Simulation summary

formula; symmetry; system; experiment; theory; computed Eg [eV]
Ni2GaBi; Pmn21; -0.75% uniaxial strain along [001]; -; GGA-PBE; 0.00
TaNbO5; P21/m; +2.4% uniaxial strain along [010]; -; PBE0@PBE; 4.23
SnBr2 (tin(II) bromide); Pnma, orthorhombic; -; band gap 3.4 eV; PBE0@PBE; 4.14
LuAlO3 (LuAP); R3m, rhombohedral; (0001) plane strained biaxially by -3%; -; r²SCAN; 4.51
Mg1 Se3 Te2 Zn4; R3m, rhombohedral; lattice parameters set to MgCd4Se3Te2 values; -; SCAN; 0.62
LiO (lithium peroxide); P42/mmc, tetragonal; lattice parameters set to AgO values; unstrained LiO (P63/mmc): optical gap 3.0 eV (powder, 295 K, UV/Vis diffuse reflectance); GGA-PBEsol; 0.00
Ga2AlPAs2; Pm; -; -; GW (G₀W₀@PBEsol); 1.81
Nb1 O6 Pb2 Y1; Fm-3m, cubic; lattice parameters set to Ba2YNbO6 values; -; r²SCAN0; 4.47